Computed values

Q: What does MACE-MPA-0 (machine-learned potential) give for orthorhombic GaAl₂N₃ [Pmmn]?
A: The volume is 8.8 Å³ per atom.

Task: estimate the PET-OMAD-S (machine-learned potential) result for β-silver telluride [P2₁/c].
Answer: volume 21.9 Å³ per atom
Experimentally, Ag2Te (P21/c) has a volume of 22.58 Å³/atom (295 K, diffraction).

Task: estimate the PBE0 result for trigonal ordered Ge₀.₂₅Si₀.₇₅ [P3m1].
Answer: calculated smallest direct gap 2.057 eV

Q: What does LDA give for epsilon-titanium monoxide?
A: The density is 5.393 g/cm³, the mean distance to the nearest neighbour is 1.985 Å, the lattice constant a is 4.924 Å, the lattice constant c is 2.810 Å and the shortest distance from Ti to another atom is 1.945 Å.
Measurements on it find a = 4.994, c = 2.877 Å (single crystal, X-ray diffraction). Measurements on TiO (rock salt, Fm-3m) find a density of 4.888 g/cm³.

Q: What does GGA-PBE give for In8SeSTe6 [Cmm2] (-1.5% uniaxial strain along [010])?
A: The energy relative to the unstrained cell is 0.668 meV/atom and the uniaxial stress, positive in tension is -0.437 GPa.

Task: estimate the GGA-PBE result for monoclinic Ru₃Co₂Cu [Pm] (-2% [010] uniaxial strain).
Answer: net moment 0.44 μB per atom

Task: estimate the GGA-PBEsol result for orthorhombic ordered NiGe₀.₅Si₀.₅ [Pmn2₁].
Answer: density 7.263 g/cm³, mean distance to the nearest neighbour 2.295 Å, lattice constant a 3.363 Å, lattice constant b 5.257 Å, lattice constant c 5.642 Å and mean distance from the Ni site to its 10 nearest neighbours 2.507 Å

Q: What does r²SCAN give for tetragonal CdSn₄S₂Te₃ [I4mm] (at the lattice parameters of PbSn₄S₂Te₃)?
A: The density of states within about 0.2 eV of the Fermi level is 0.128 states/eV per atom.

Task: estimate the GGA-PBEsol result for orthorhombic Ga₂AlN₃ [Immm] (-3% [100] uniaxial strain).
Answer: lowest optical phonon at the zone centre (negative if imaginary) 178.1 cm⁻¹ and mean electronic relative permittivity 6.807

Task: estimate the LDA result for tetragonal Ba₂InGaO₄F₂ [I4/mmm].
Answer: energy of formation -2.77 eV per atom

Q: What does TPSS give for HfRuTi2O8 [C2/m]?
A: The density of states within about 0.4 eV of the Fermi level is 0.387 states/eV per atom, the spin polarisation near the Fermi level is -13.77 % and the largest spin moment on one atom is 0.339 μB.

Q: What does r²SCAN give for hexagonal LaYH₆O₆ [P-6] ((0001) plane strained biaxially by +1.2%)?
A: The hole mass (harmonic mean over directions) is 1.089 m_e, the energy relative to the unstrained cell is 0.602 meV/atom and the mean in-plane stress, positive in tension is 1.288 GPa.

Q: What does RPBE give for trigonal Tl₉Sb₂AsS₉ [P3m1] ((11-20) plane strained biaxially by +1%)?
A: The mean electron mass is 0.63 electron masses.

Q: What does HSE06@PBE give for monoclinic MgZn₅S₆ [Cm] (+3% [001] uniaxial strain)?
A: The calculated smallest direct gap is 3.208 eV.

Task: estimate the GGA-PBE result for orthorhombic Cu₃AsS₄ [Pmn2₁] ((001) plane strained biaxially by +1.5%).
Answer: calculated band gap 0.00 eV
In the lab, unstrained Cu3AsS4 (Pmn21) shows a band gap of 1.24 eV.

Q: What does LDA give for tetragonal HfTiZr₂O₈ [P-42m] (-1% [001] uniaxial strain)?
A: The calculated smallest direct gap is 3.382 eV.

Q: What does GGA-PBEsol give for gamma-titanium aluminide [P4/mmm] (-2% [100] uniaxial strain)?
A: The volume is 15.6 Å³ per atom.

Task: estimate the GGA-PBEsol result for trigonal NbSi₅C₃Ge₃ [P3m1] ((0001) plane strained biaxially by +3.6%).
Answer: density of states within about 0.4 eV of the Fermi level 0.272 states/eV per atom

Task: estimate the LAK result for monoclinic Ta₂W₂Ge₃Si₅ [Pm] (+3.6% [001] uniaxial strain).
Answer: density of states within about 0.4 eV of the Fermi level 0.245 states/eV per atom

Task: estimate the LDA result for Be12V [I4/mmm] (+1% biaxial strain in the (001) plane, other dimensions held).
Answer: density of states within about 0.4 eV of the Fermi level 0.246 states/eV per atom and largest spin moment on one atom 0.001 μB

Q: What does HSE06@PBE give for trigonal magnesium germanium nitride [P3m1] (P = 4 GPa)?
A: The calculated smallest direct gap is 1.635 eV.
When MgGeN2 (Pna21) is measured, the band gap is 4.28 eV (film, optical transmittance).

Task: estimate the GGA-PBEsol result for orthorhombic SnSi₂Ge₃ [Imm2].
Answer: longest distance from Sn to its first shell of neighbours 2.640 Å

Task: estimate the rev-vdW-DF2 result for trigonal NbMoSe₂Te₂ [P3m1].
Answer: energy of formation -0.54 eV per atom

Q: What does optB88-vdW give for NbW3S8 [P-6m2] (at 0.5 GPa) (remark: doubtful)?
A: The density of states within about 0.4 eV of the Fermi level is 0.188 states/eV per atom.